Q: What does PBEsol give for wurtzite AlN co-doped with Li (16.7% of cation sites) and Ta (16.7% of cation sites) (stress-free, one quasi-random Al32Li8Ta8N48 cell) (remark: not checked against measurements)?
A: The lattice parameter a is 3.237 angstrom and the lattice constant c is 4.792 angstrom.

Q: What does r²SCAN give for AlN (wurtzite), Y content 8.33% of cation sites ((0001) film at +3% biaxial strain, one quasi-random Al44Y4N48 cell) (remark: not checked against measurements)?
A: The lattice parameter a is 3.265 angstrom and the lattice constant c is 4.919 angstrom.

Task: estimate the r²SCAN result for polar o-Hf₀.₅Zr₀.₅O₂ with 12.5% of the cations replaced by Cr and 3.12% of the O sites left vacant as compensation (stress-free, one quasi-random Hf14Zr14Cr4O62 cell) (remark: not checked against measurements).
Answer: lattice parameter a 5.254 angstrom, lattice constant b 5.028 angstrom and lattice constant c 5.058 angstrom

Q: What does r²SCAN give for wurtzite GaN co-doped with Ca (8.33% of cation sites) and Zr (8.33% of cation sites) ((0001) film at +2% biaxial strain, one quasi-random Ga40Ca4Zr4N48 cell) (remark: not checked against measurements)?
A: The lattice parameter a is 3.339 angstrom and the lattice constant c is 5.163 angstrom.

Q: What does PBEsol give for zinc blende GaN with Sb on 25% of the cation sites (stress-free, one quasi-random Ga36Sb12N48 cell) (remark: not checked against measurements)?
A: The lattice parameter a is 4.663 angstrom.

Q: What does r2SCAN+rVV10 give for TiO₂ in the rutile structure with Ti partially replaced by Ca and Ta (1 and 2, respectively, in 16 formula units) (lowest arrangement found, stress-free, space group P1, the ideal rutile cell's axes a ≤ b) (remark: not checked against measurements; the rutile cell can't hold a distortion that may lower it)?
A: The lattice parameter a is 4.633 angstrom, the lattice parameter b is 4.633 angstrom, the lattice parameter c is 3.003 angstrom, the volume per f.u. is 32.23 Å^3 and the greatest deviation of any interaxial angle from 90° is 0.3 °.

Q: What does r2SCAN+rVV10 give for Mg+Ta co-substituted AlN in the zinc blende structure (cation site fractions: Mg 8.33%, Ta 4.17%) (stress-free, one quasi-random Al42Mg4Ta2N48 cell) (remark: not checked against measurements)?
A: The lattice parameter a is 4.413 angstrom.

Q: What does PBEsol give for Zn+V co-substituted AlN in the zinc blende structure (cation site fractions: Zn 33.3%, V 16.7%) (stress-free, one quasi-random Al24Zn16V8N48 cell) (remark: not checked against measurements)?
A: The lattice parameter a is 4.447 angstrom.

Task: estimate the LDA result for layered hexagonal (held flat) Al0.75Sc0.25N with P on 8.33% of the anion sites (stress-free, one quasi-random Al36Sc12P4N44 cell) (remark: not checked against measurements).
Answer: lattice parameter a 3.425 angstrom and lattice constant c 4.336 angstrom

Experimentally, HfC (Fm-3m) has a = 4.64 Å.
Task: estimate the r²SCAN result for NaCl-type hafnium(IV) carbide.
Answer: lattice parameter a 4.641 angstrom

Task: estimate the LDA result for the perovskite polymorph of SrSnO₃ ((110) film at +2% biaxial strain, space group Pnma, pseudocubic axes a ≤ b) (remark: not checked against measurements).
Answer: lattice parameter a 4.008 angstrom, lattice parameter b 4.008 angstrom, lattice parameter c 4.086 angstrom, volume per f.u. 65.58 Å^3, average M–X–M angle between connected octahedra 155.5 ° and greatest deviation of any interaxial angle from 90° 2.3 °

Task: estimate the PBEsol result for wurtzite ZnO with Li on 8.33% of the cation sites and In on 8.33% of the cation sites (stress-free, one quasi-random Zn40Li4In4O48 cell) (remark: not checked against measurements).
Answer: lattice parameter a 3.260 angstrom and lattice constant c 5.196 angstrom

Task: estimate the PBEsol result for Be-doped zinc-blende ZnO (8.33% of cations replaced) (stress-free, one quasi-random Zn44Be4O48 cell) (remark: not checked against measurements).
Answer: lattice parameter a 4.481 angstrom

Task: estimate the r²SCAN result for wurtzite AlN co-doped with Zn (8.33% of cation sites) and Hf (8.33% of cation sites) ((0001) film at -3% biaxial strain, one quasi-random Al40Zn4Hf4N48 cell) (remark: not checked against measurements).
Answer: lattice parameter a 3.071 angstrom and lattice constant c 5.116 angstrom

Q: What does PBEsol give for wurtzite AlN with Ga on 12.5% of the cation sites and La on 12.5% of the cation sites (stress-free, one quasi-random Al36Ga6La6N48 cell) (remark: not checked against measurements)?
A: The lattice parameter a is 3.222 angstrom and the lattice constant c is 5.163 angstrom.

Q: What does r²SCAN give for Al₀.₆₇Sc₀.₃₃N:Ca (layered hexagonal, planarity enforced, Ca = 12.5% of cations, compensating V_N = 4.17% of N sites) (stress-free, one quasi-random Al26Sc16Ca6N46 cell) (remark: not checked against measurements)?
A: The lattice parameter a is 3.521 angstrom and the lattice constant c is 4.390 angstrom.

When Mo3Pt (Pm-3n) is measured, a = 4.987 Å (diffraction).
Task: estimate the r²SCAN result for Cr3Si-type Mo₃Pt (remark: the lattice has imaginary phonons at 295 K in one or more functionals).
Answer: lattice parameter a 4.985 angstrom

Task: estimate the PBEsol result for Gd-doped zinc-blende Al₀.₆₇Sc₀.₃₃N (8.33% of cations replaced) (stress-free, one quasi-random Al28Sc16Gd4N48 cell) (remark: not checked against measurements).
Answer: lattice parameter a 4.605 angstrom

Task: estimate the PBEsol result for zinc blende Al₀.₈₃Sc₀.₁₇N with O on 12.5% of the anion sites and compensating vacancies on 4.17% of the cation sites (stress-free, one quasi-random Al38Sc8N42O6 cell) (remark: not checked against measurements).
Answer: lattice parameter a 4.437 angstrom

Q: What does PBEsol give for the Ruddlesden–Popper (RP) compound Sr₂TiO₄ (stress-free, space group I4/mmm, the ideal Ruddlesden-Popper cell's axes a ≤ b)?
A: The lattice parameter a is 3.872 angstrom, the lattice parameter b is 3.872 angstrom, the lattice parameter c is 12.498 angstrom and the volume per f.u. is 93.69 Å^3.

Q: What does LDA give for layered h-ZnO (constrained to planar sheets) (clamped to the wurtzite phase's (0001) plane at -1% biaxial strain) (remark: not checked against measurements)?
A: The lattice parameter a is 3.156 angstrom and the lattice constant c is 4.890 angstrom.

Task: estimate the r²SCAN result for Dy-doped zinc-blende GaN (16.7% of cations replaced) (stress-free, one quasi-random Ga40Dy8N48 cell) (remark: not checked against measurements).
Answer: lattice parameter a 4.624 angstrom

Q: What does r²SCAN give for Hf₀.₅Zr₀.₅O₂ doped with 6.25% W (cation-site basis) in the polar orthorhombic Pca2_1 phase, with 3.12% cation vacancies (cation-site basis) as charge compensation (stress-free, one quasi-random Zr15Hf14W2O64 cell) (remark: not checked against measurements)?
A: The lattice parameter a is 5.277 angstrom, the lattice constant b is 5.031 angstrom and the lattice constant c is 5.069 angstrom.

Q: What does LDA give for anatase TiO2 with 3 Ge for Ti in 8 formula units (one quasi-random cell, stress-free, space group P2, the ideal anatase cell's axes a ≤ b) (remark: not checked against measurements)?
A: The lattice parameter a is 3.710 angstrom, the lattice parameter b is 3.710 angstrom, the lattice parameter c is 9.412 angstrom, the volume per f.u. is 32.39 Å^3 and the greatest deviation of any interaxial angle from 90° is 0.2 °.

Q: What does r2SCAN+rVV10 give for the Ruddlesden–Popper (RP) compound Sr₃Zr₂O₇ ((001) film at +2% biaxial strain, space group Cmc21, the ideal Ruddlesden-Popper cell's axes a ≤ b) (remark: not checked against measurements)?
A: The lattice parameter a is 4.190 angstrom, the lattice parameter b is 4.190 angstrom, the lattice parameter c is 20.517 angstrom, the volume per f.u. is 180.09 Å^3 and the average M–X–M angle between connected octahedra is 159.0 °.

Task: estimate the HSE06 result for wurtzite BeO with Mg on 41.7% of the cation sites (stress-free, one quasi-random Be28Mg20O48 cell) (remark: not checked against measurements).
Answer: lattice parameter a 2.980 angstrom and lattice constant c 4.571 angstrom

Task: estimate the PBEsol result for TiO₂ in the rutile structure with Ca on 2 of the Ti sites and vacancies on 2 of the O sites in 8 formula units (lowest arrangement found, stress-free, space group Amm2, the ideal rutile cell's axes a ≤ b) (remark: not checked against measurements; the rutile cell is probably only metastable; the rutile cell is partly reconstructed; its symmetry isn't settled).
Answer: lattice parameter a 4.770 angstrom, lattice parameter b 4.770 angstrom, lattice parameter c 3.207 angstrom, volume per f.u. 35.90 Å^3 and greatest deviation of any interaxial angle from 90° 10.2 °

Task: estimate the LDA result for polar o-ZrO₂ with 9.38% of the cations replaced by Pb and 4.69% of the O sites left vacant as compensation (stress-free, one quasi-random Zr29Pb3O61 cell) (remark: not checked against measurements).
Answer: lattice parameter a 5.256 angstrom, lattice constant b 5.007 angstrom and lattice constant c 5.094 angstrom

Q: What does r2SCAN+rVV10 give for a periodic stack of TiO₂ and HfO₂ (100) layers sharing one rutile lattice (2 and 1 cation planes in turn, stress-free, space group Pnn2, the ideal rutile cell's axes) (remark: not checked against measurements; the rutile cell can't hold a distortion that may lower it)?
A: The lattice parameter a is 4.659 angstrom, the lattice parameter b is 4.656 angstrom, the lattice parameter c is 3.070 angstrom and the volume per f.u. is 33.30 Å^3.

Q: What does r²SCAN give for silicon(IV) oxide in P3₁21 (α-quartz structure)?
A: The lattice parameter a is 4.915 angstrom and the lattice parameter c is 5.412 angstrom.

Q: What does PBEsol give for vacancy-compensated Ti-doped rocksalt Al₀.₆₇Sc₀.₃₃N (Ti on 18.8% and vacancies on 6.25% of all cation sites) (stress-free, one quasi-random Al20Sc16Ti9N48 cell) (remark: not checked against measurements)?
A: The lattice parameter a is 4.247 angstrom.

Q: What does RPBE give for Al₃Ni₅ in Cmmm (with the a axis shorter than b)?
A: The lattice parameter a is 6.713 angstrom, the lattice parameter b is 7.5512 angstrom and the lattice parameter c is 3.7983 angstrom.